Simulation summary

According to SevenNet-0 (machine-learned potential), Ti3Co3Ge2Si (P-6) (remark: without LO-TO splitting) has a highest-frequency Γ mode without LO–TO splitting of 354 cm⁻¹. According to PET-OMat-S (machine-learned potential), RuAl (P-6m2) has a volume of 14.1 Å³ per atom. Measurements on RuAl (Pm-3m) find a volume of 13.39 Å³/atom (diffraction). According to LAK, Si6GeC5 (P31m) (+3% strain along [11-20], no Poisson relaxation) has a calculated direct band gap of 2.314 eV. At the PBE level, ordered Hf0.25Ti0.75Si0.5Ge0.5 (Pm) shows a cell parameter a of 5.146 angstrom, a cell length b of 3.735 angstrom, a lattice constant c of 6.728 angstrom, a mass per unit volume of 6.722 g/cm^3, an average nearest-neighbor distance of 2.562 angstrom and a lattice parameter β (conventional cell) of 90.35 °. At the PBE level, Al2PSb (R3m) (at 2 GPa) shows a G_VRH of 37.10 GPa, a Young's modulus (Voigt–Reuss–Hill average) of 94.30 GPa, a C11 of 123.6 GPa, a C12 of 42.51 GPa and a C13 of 36.91 GPa. According to HSE06@PBE, PbSnO2 (P4mm) (+1% uniaxial deformation along [001]) has a calculated band gap Eg of 1.15 eV. At the PBE level, Sr2H3I (P-3m1) (+2% uniaxial deformation along [1-100]) shows a harmonic mean of the directional hole effective masses of 0.337 mₑ, an energy difference ΔE with respect to the unstrained lattice of 1.071 meV per atom and an axial stress under uniaxial loading (tensile positive) of 0.886 GPa. At the MACE-MPA-0 (machine-learned potential) level, GeNi3Si4 (R3) shows a volume of 12.9 Å³ per atom. According to PBE, trigonal Ge2Sb2Te5 (3 GPa) has a calculated band gap Eg of 0.00 eV. Experiment gives Ge2Sb2Te5 (hexagonal, P-3m1) at ambient pressure an optical gap of 0.5 eV. According to r²SCAN, CuAu-type CuInS2 (-2% uniaxial deformation along [100]) has a volume of 21.1 Å³ per atom. Experiment gives unstrained CuInS2 (I-42d) a volume of 21.20 Å³/atom (diffraction). At the r2SCAN+rVV10 level, ordered W0.5Mo0.5S2 (P-6m2) (remark: without LO-TO splitting) shows a highest-frequency Γ mode without LO–TO splitting of 472 cm⁻¹. At the r2SCAN+SOC level, LaAlGe (I41md) shows a formation energy per atom of -0.81 eV/atom.